Simulation summary

We ran r2SCAN on BrISr (P4/nmm) (remark: without LO-TO splitting) and found that its highest phonon wavenumber at q = 0 (without LO–TO splitting) is 146 cm⁻¹. When AuCuI4RbTl (C2) (-1% [100] uniaxial strain) is calculated with PBEsol (remark: without LO-TO splitting), the highest phonon wavenumber at q = 0 (without LO–TO splitting) is 248 cm⁻¹. When Nb2AlMo (P4/mmm) is calculated with MACE-MPA-0 (machine-learned potential) (remark: without LO-TO splitting), the highest phonon wavenumber at q = 0 (without LO–TO splitting) is 293 cm⁻¹. We ran PBEsol on GeNbTi (P-62m) (remark: without LO-TO splitting) and found that its highest phonon wavenumber at q = 0 (without LO–TO splitting) is 346 cm⁻¹. We ran HSE06 on Pt4Pb (I4/m) (remark: without LO-TO splitting) and found that its highest phonon wavenumber at q = 0 (without LO–TO splitting) is 149 cm⁻¹. We ran r2SCAN on zircon-type lutetium phosphate (I41/amd) (remark: without LO-TO splitting) and found that its highest phonon wavenumber at q = 0 (without LO–TO splitting) is 1068 cm⁻¹. When it is measured, the highest zone-centre phonon is 1069 cm⁻¹ (single crystal, polarized micro-Raman at room temperature). When CoCu2In2 (P3m1) (on the lattice of CoAu2In2) is calculated with PBEsol (remark: without LO-TO splitting), the highest phonon wavenumber at q = 0 (without LO–TO splitting) is 179 cm⁻¹. When Co2NbZr2 (Immm) is calculated with HSE06 (remark: without LO-TO splitting), the highest phonon wavenumber at q = 0 (without LO–TO splitting) is 252 cm⁻¹. We ran r2SCAN on L12 InNi3 (remark: without LO-TO splitting) and found that its highest phonon wavenumber at q = 0 (without LO–TO splitting) is 257 cm⁻¹. When Sn3SrZn (I4mm) is calculated with PET-OMAD-S (machine-learned potential) (remark: without LO-TO splitting), the highest phonon wavenumber at q = 0 (without LO–TO splitting) is 182 cm⁻¹. We ran MACE-MPA-0 (machine-learned potential) on CuInSb (P4/nmm) (remark: without LO-TO splitting) and found that its highest phonon wavenumber at q = 0 (without LO–TO splitting) is 111 cm⁻¹. When GeMoSi (I4mm) is calculated with HISS (remark: without LO-TO splitting), the highest phonon wavenumber at q = 0 (without LO–TO splitting) is 391 cm⁻¹. When GeSn (Pmna) (+2% [010] uniaxial strain) is calculated with HSEsol (remark: without LO-TO splitting), the highest phonon wavenumber at q = 0 (without LO–TO splitting) is 275 cm⁻¹. We ran HSE06 on Pt2W (Immm) ((001) in-plane biaxial strain of +1%) (remark: without LO-TO splitting) and found that its highest phonon wavenumber at q = 0 (without LO–TO splitting) is 194 cm⁻¹. When CsLiNiF6 (P312) (on the lattice of CsLiPdF6) is calculated with PET-OMAD-S (machine-learned potential) (remark: without LO-TO splitting), the highest phonon wavenumber at q = 0 (without LO–TO splitting) is 617 cm⁻¹. When CdMgZn2 (I4/mmm) is calculated with HSE06 (remark: without LO-TO splitting), the highest phonon wavenumber at q = 0 (without LO–TO splitting) is 218 cm⁻¹. We ran r2SCAN on Cr2Ir (Fd-3m) (remark: without LO-TO splitting) and found that its highest phonon wavenumber at q = 0 (without LO–TO splitting) is 288 cm⁻¹. We ran r2SCAN on TaGe2 (P6222) (at 5 GPa) (remark: without LO-TO splitting) and found that its highest phonon wavenumber at q = 0 (without LO–TO splitting) is 261 cm⁻¹. We ran PBEsol on RbSeTeY (R3m) (remark: without LO-TO splitting) and found that its highest phonon wavenumber at q = 0 (without LO–TO splitting) is 193 cm⁻¹. We ran MACE-MPA-0 (machine-learned potential) on CrCu8 (I4/mmm) (remark: without LO-TO splitting) and found that its highest phonon wavenumber at q = 0 (without LO–TO splitting) is 213 cm⁻¹. When SnInSeS (R3m) is calculated with r2SCAN (remark: without LO-TO splitting), the highest phonon wavenumber at q = 0 (without LO–TO splitting) is 158 cm⁻¹. We ran PBEsol on MoNb2Zn (P4/mmm) (-0.75% [110] uniaxial strain) (remark: without LO-TO splitting) and found that its highest phonon wavenumber at q = 0 (without LO–TO splitting) is 255 cm⁻¹. When BaO7Si2Zr (C2) (with the lattice vectors of SrZrSi2O7) is calculated with r2SCAN (remark: without LO-TO splitting), the highest phonon wavenumber at q = 0 (without LO–TO splitting) is 1015 cm⁻¹. We ran r2SCAN on KO2Sc (P63/mmc) (remark: without LO-TO splitting) and found that its highest phonon wavenumber at q = 0 (without LO–TO splitting) is 614 cm⁻¹. We ran r²SCAN+rVV10 on molybdenum diselenide (P-6m2) (remark: without LO-TO splitting) and found that its highest phonon wavenumber at q = 0 (without LO–TO splitting) is 354 cm⁻¹. Measurements on MoSe2 (bilayer, P63/mmc) find a highest zone-centre phonon of 354 cm⁻¹ (few layers, 2 layers, 4 K, near-resonant Raman). We ran PET-MAD-S 1.6 (machine-learned potential) on Cu3O2Tl (P2) (under 5 GPa pressure) (remark: doubtful: it relaxed to a cell whose proportions differ from the given one's by over 8%; without LO-TO splitting) and found that its highest phonon wavenumber at q = 0 (without LO–TO splitting) is 719 cm⁻¹. We ran PBEsol on PbRh10Sn (C2/m) (uniaxial [100] strain of +2%, laterally clamped) (remark: without LO-TO splitting) and found that its highest phonon wavenumber at q = 0 (without LO–TO splitting) is 219 cm⁻¹. When NbVW (P-3m1) is calculated with PBEsol (remark: without LO-TO splitting), the highest phonon wavenumber at q = 0 (without LO–TO splitting) is 274 cm⁻¹. When AuBiSn (P3m1) is calculated with PBEsol (remark: without LO-TO splitting), the highest phonon wavenumber at q = 0 (without LO–TO splitting) is 133 cm⁻¹. When ZnTiO3 (Cmc21) (+3% uniaxial strain along [010], other dimensions held) is calculated with r2SCAN (remark: without LO-TO splitting), the highest phonon wavenumber at q = 0 (without LO–TO splitting) is 763 cm⁻¹. When Al3GaInSb5 (Imm2) is calculated with PET-OMAD-S (machine-learned potential) (remark: without LO-TO splitting), the highest phonon wavenumber at q = 0 (without LO–TO splitting) is 333 cm⁻¹. We ran r2SCAN on Ba4ZnCd (Cmmm) (-1.5% biaxial strain in the (001) plane) (remark: without LO-TO splitting) and found that its highest phonon wavenumber at q = 0 (without LO–TO splitting) is 98 cm⁻¹.